r2SCAN predicts that Sn2AuCsSb [I4mm] has a calculated E_gap of 0.00 eV.

an optimally tuned hybrid (PBE-based, with a spin-orbit correction) gives TaCs3S4 [Pnma] an offset of the lowest direct gap above the band gap, calculated with the optimally tuned hybrid of 0.00 eV.

r2SCAN predicts that AlEuBO4 [I-4] has a magnetic moment per atom of 1.00 μ_B/atom.

PBE predicts that C1b PtMnSb has a ΔH_f of -0.33 eV/atom.

HSE06 gives Mn2KH5 [P-62m] a mean altermagnetic spin-splitting energy calculated with the HSE06 hybrid functional of 0.000 eV.

r2SCAN gives Fe2Ba2OSe2F2 [I4/mmm] a volume per atom of 19.1 Å^3/atom. As measured, it has a volume of 19.08 Å³/atom (293 K, diffraction).

r²SCAN+U predicts that RbCrZrF7 [Cmcm] has a volume per atom of 15.3 Å^3/atom.

r2SCAN predicts that PtLaSb [F-43m] has a mass density of 9.47 g cm⁻³, a formation energy ΔE_cp relative to the most competing phases of 43 meV atom⁻¹ and an atomisation energy per atom of 5.35 eV/atom.

PBE predicts that InLi2IO6 [R3] has a volume per atom of 11.1 Å^3/atom.

r²SCAN+U predicts that KCoIO6 [C2221] has a mass density of 4.10 g cm⁻³ and a formation energy ΔE_cp relative to the most competing phases of 18 meV atom⁻¹.

r2SCAN predicts that Nb3Ni4Sb4 [P-43m] has a volume per atom of 19.0 Å^3/atom.

r2SCAN gives NaLiTa2O6 [R3] (no spin) a mass density of 6.75 g cm⁻³ and an atomisation energy per atom of 6.43 eV/atom.